Simulation summary

DFT-LDA gives In substituting for Sn in rutile SnO2 [P42/mnm] (under +3% of biaxial strain in the (001) plane, 1 in 8) (remark: doubtful) a calculated largest spacing between adjacent energy levels near the Fermi level of 1.183 eV. When undoped SnO2 (rutile, P42/mnm) is measured, the band gap is 3.8 eV (powder, UV-vis-NIR diffuse reflectance).
HSE06@PBE predicts that ordered In0.25Ga0.75P0.75As0.25 [P3m1] has a calculated largest spacing between adjacent energy levels near the Fermi level of 1.310 eV and a calculated ε(lowest unoccupied) − ε(highest occupied) of 1.310 eV.
GGA-PBEsol predicts that nitrogen substituting for oxygen (N_O) (next to 3 Sn and 1 Zn) in ordered Mg0.5Zn0.5Sn2O5 [Amm2] (doped with 5% nitrogen) (remark: doubtful) has a calculated largest spacing between adjacent energy levels near the Fermi level of 0.970 eV.
GGA-PBE gives BaAlSiH [P3m1] (+0.5% biaxial strain in the (0001) plane, indexed on the ordered cell) a calculated largest spacing between adjacent energy levels near the Fermi level of 0.733 eV and a calculated ε(lowest unoccupied) − ε(highest occupied) of 0.733 eV.
PW91 predicts that C substituting for N (next to 3 Si) in Ge3Si3N8 [R3] (1 in 16) has a calculated largest spacing between adjacent energy levels near the Fermi level of 1.368 eV and a calculated ε(lowest unoccupied) − ε(highest occupied) of 0.914 eV.
PBEsol+U predicts that zinc substituting for iron (Zn_Fe) in Bi2FeAlO6 [R3] (on 1 of 4 sublattice sites) (remark: not the ground state) has a calculated largest spacing between adjacent energy levels near the Fermi level of 2.096 eV and a calculated ε(lowest unoccupied) − ε(highest occupied) of 0.000 eV.
HSE predicts that tetragonal scheelite bismuth orthovanadate [I41/a] has a calculated largest spacing between adjacent energy levels near the Fermi level of 3.291 eV and a calculated ε(lowest unoccupied) − ε(highest occupied) of 3.291 eV.
r²SCAN gives ordered In0.5Al1.5O3 [R3] a calculated largest spacing between adjacent energy levels near the Fermi level of 4.228 eV and a calculated ε(lowest unoccupied) − ε(highest occupied) of 4.228 eV.